How well do first-principles methods describe C10H7Br5O (P-1)?

Volume
- calculated, r²SCAN+rVV10: 14.11 Å³/atom
- measured: 14.61 Å³/atom (293 K, diffraction)